DFT results

GFN1-xTB (tight binding) run on ordered Sn0.5Ge0.5 (space group R-3m, No. 166) (remark: without LO-TO splitting) finished: top optical phonon = 269 cm-1
DFT-PBEsol run on Mn3Si (space group Pm-3m) finished: lowest optical phonon at the zone centre (negative if imaginary) = 232.0 cm⁻¹
DFT-PBE run on Sc2SeTe2, 2D sheet, +2.4% in-plane uniaxial strain perpendicular to the shortest lattice vector finished: electron affinity = 4.67 eV
GFN1-xTB (tight binding) run on ordered Sn0.2Si0.8 (space group Imma, No. 74) finished: volume = 23.7 Å³/atom
GW (G0W0 from PBE) run on A-type Y2O3 (space group P-3m1), +2% biaxial strain in the (10-10) plane finished: calculated band gap = 5.83 eV; vs measured: unstrained Y2O3 (bixbyite, Ia-3): band gap 5.5 eV
PET-MAD-S 1.6 (machine-learned potential) run on AgAl4 (space group P-6m2, No. 187) finished: volume = 16.3 Å³/atom
DFT-r2SCAN run on AgInBi (space group Imm2, No. 44) finished: lattice constant a = 3.202 Å, lattice constant b = 4.366 Å, lattice constant c = 10.77 Å, density = 9.517 g/cm³, mean distance to the nearest neighbour = 3.119 Å, shortest distance from Bi to its first shell of neighbours = 3.202 Å
DFT-PBEsol run on Fe2CoPt2Ru3 (space group Pmm2) finished: density = 13.90 g/cm³, mean distance to the nearest neighbour = 2.582 Å, lattice constant a = 3.712 Å, lattice constant b = 3.747 Å, lattice constant c = 7.420 Å, mean distance from the Ru site to its 12 nearest neighbours = 2.626 Å
DFT-r2SCAN run on KYPdO3 (space group Imm2, No. 44) finished: calculated smallest direct gap = 1.199 eV
DFT-r2SCAN run on cubic Sb2Pb2O7 finished: density of states within about 0.4 eV of the Fermi level = 0.201 states/eV per atom
PBE+D3(BJ) run on W2Sn2SSe7 (space group Pm, No. 6) finished: mean distance from the Sn site to its 6 nearest neighbours = 2.709 Å
PET-OMat-S (machine-learned potential) run on Ti3Sb (space group Pm-3n) finished: volume = 17.8 Å³/atom; vs measured: volume 17.76 Å³/atom (diffraction)